Computed values

At the Stillinger-Weber (force field) level, Cd2ZnSeTe2 [Cm] shows a volume of 29.9 Å³/atom.
According to MEAM (force field), MnCoNi2 [I4/mmm] has a volume of 11.3 Å³/atom.
Experimentally, LiYF4 (I41/a) has a volume of 11.93 Å³/atom (diffraction). According to WC, YLF (YLF) has a volume of 12.0 Å³/atom.
Experiment gives KCuSe (P63/mmc) a volume of 24.06 Å³/atom (diffraction). At the r²SCAN level, KCuSe [P63/mmc] shows a volume of 24.1 Å³/atom.
When Cs2AgF4 (I4/mmm) is measured, the volume is 21.27 Å³/atom (diffraction). At the GGA-PBEsol level, Cs2AgF4 [I4/mmm] shows a volume of 20.3 Å³/atom.
At the r²SCAN+rVV10 level, Tl2PtCl5Br [I4mm] shows a volume of 26.0 Å³/atom.
According to GGA-PBEsol, EuCa2SnPb3 [C2/c] has a volume of 31.4 Å³/atom.
At the GGA-PBEsol level, Sr2MoWO8 [I-4m2] shows a volume of 16.6 Å³/atom.
According to GGA-PBEsol, WCu6Ni [P4/mmm] has a volume of 11.9 Å³/atom.
According to HSE, HgZn4Te5 [Imm2] has a volume of 30.2 Å³/atom.
According to HSE, ordered Mg0.25Zn0.75O [C2/m] has a volume of 12.5 Å³/atom.
At the GGA-PBEsol level, Ta3V3CrGa [R3] shows a volume of 14.7 Å³/atom.
At the GGA-PBEsol level, Ba3CaSr2Fe2O12 [P-4] shows a volume of 14.2 Å³/atom.
At the r²SCAN level, La6SeSO6 [R3] shows a volume of 21.5 Å³/atom.
According to MACE-MPA-0 (machine-learned potential), MnNi5AlGa [Fmm2] has a volume of 11.9 Å³/atom.
At the r²SCAN level, V3IrRh [Cmmm] shows a volume of 13.6 Å³/atom.
According to r²SCAN, LaPd3Sn [Imma] has a volume of 21.1 Å³/atom.
At the Stillinger-Weber (force field) level, Cd4SeSTe2 [I-4] shows a volume of 29.9 Å³/atom.
At the GGA-PBEsol level, Fe3Ir [Fm-3m] shows a volume of 12.3 Å³/atom.
At the r²SCAN+D3(BJ) level, ZrSnS3Te [Cm] shows a volume of 25.0 Å³/atom.
According to PET-OMat-S (machine-learned potential), TiMnSb [P4/nmm] has a volume of 17.4 Å³/atom.
According to LDA, Sc2ZrAlC [P4/mmm] has a volume of 17.4 Å³/atom.
According to LDA, CoGaGe [P4/nmm] (remark: doubtful) has a volume of 13.5 Å³/atom.
At the PET-MAD-S 1.6 (machine-learned potential) level, Pt3Au2Cu4 [C2/m] shows a volume of 14.3 Å³/atom.
At the r²SCAN level, CoNi4Cu [P4/mmm] shows a volume of 10.7 Å³/atom.
According to rVV10, PbCdBr2I2 [P-1] (remark: doubtful: it relaxed to a cell whose proportions differ from the given one's by over 8%) has a volume of 36.1 Å³/atom.
According to MACE-MPA-0 (machine-learned potential), Ti3Co4Zn [C2/m] has a volume of 12.8 Å³/atom.
According to PET-OMat-S (machine-learned potential), Ti4FeCoIn2 [P-1] has a volume of 16.9 Å³/atom.
At the r²SCAN level, ScTe2 [Immm] shows a volume of 27.5 Å³/atom.
According to r²SCAN, TiNbAl4 [Pm] has a volume of 15.8 Å³/atom.
According to HSE, Rb2Cd2OSe2 [C2/m] has a volume of 27.7 Å³/atom.
According to GGA-PBEsol, InAlGaBP4 [Pm] has a volume of 19.1 Å³/atom.